YZr2N3 in I4/mmm, +0.5% (001) biaxial strain
functional: DFT-HSE06
volume: 13 Å³ per atom

Ga5N2P2As in R3m
functional: PET-OMat-S (machine-learned potential)
elastic constant C44: 44.79 GPa
Poisson's ratio (Hill average): 0.259
Vickers hardness (empirical estimate): 7.419 GPa
longitudinal speed of sound in a polycrystal: 5.580 km/s
transverse speed of sound in a polycrystal: 3.184 km/s
elastic Debye temperature: 405.1 K

In2AlN3 in P3m1, -2% biaxial strain in the (0001) plane
functional: DFT-PBEsol
volume: 13 Å³ per atom

CsRb2NbSe3Te in Cm
functional: PET-OMat-S (machine-learned potential)
lowest optical phonon at the zone centre (negative if imaginary): 32.58 cm⁻¹

KCoO2 in P4/nmm
functional: r²SCAN+SOC
remark: not the ground state
largest spin moment on one atom: 2.945 μB
largest orbital moment on one atom, in size: 0.075 μB

vanadia (V2O5) in P-1
functional: HSE06+D3(BJ)
calculated smallest direct gap: 3.616 eV
observed: V2O5 (Pmmn): smallest direct gap 2.3 eV (powder, diffuse reflectance)

Rb3As in Fm-3m
functional: DFT-r2SCAN
lowest optical phonon at the zone centre (negative if imaginary): 53.63 cm⁻¹

Zr4PdAg in Cmmm
functional: DFT (LDA)
volume: 19 Å³ per atom